Simulation summary

| Formula | Space group | System | Functional | Remark | Result | observed |
|---|---|---|---|---|---|---|
| Mo₂BSi | P6₃/mmc | constrained to the Mo₂BGe lattice | HSE06 hybrid DFT | - | density of states within about 0.2 eV of the Fermi level 0.384 states/eV per atom | - |
| ordered PbGe₀.₅Si₃.₅ | R3m | constrained to the Sn₂GeSi₇ lattice | SOGGA | - | density of states within about 0.2 eV of the Fermi level 0.127 states/eV per atom | - |
| Ti₃Co₂In₃ | P6̄2m | - | DFT (PBEsol) | - | bulk modulus 136 GPa | - |
| Nb₂SbAu₉ | P3̄m1 | - | MACE-MPA-0 (machine-learned potential) | doubtful: it relaxed to a cell whose proportions differ from the given one's by over 8% | bulk modulus 131 GPa | - |
| titanium orthosilicate (TiSiO₄) | I4̄m2 | - | HSE06 hybrid DFT | - | theoretical band gap 3.63 eV | - |
| Cu₂HgGeS₃Se | Cm | - | HSE06 hybrid DFT | - | theoretical band gap 0.97 eV | - |
| LiZrPtIn | F4̄3m | (001)-plane biaxial strain: +2%, cell clamped out of plane | MACE-MPA-0 (machine-learned potential) | - | energy relative to the unstrained cell 11.66 meV/atom; mean in-plane stress, positive in tension 5.085 GPa | - |
| cubic perovskite strontium ferrate(IV) | - | - | DFT-LDA | - | net magnetic moment 0.67 μB/atom | saturation moment per atom = 0.7 μB (in a saturating field, 4 K, pulsed-field magnetization along [111]) |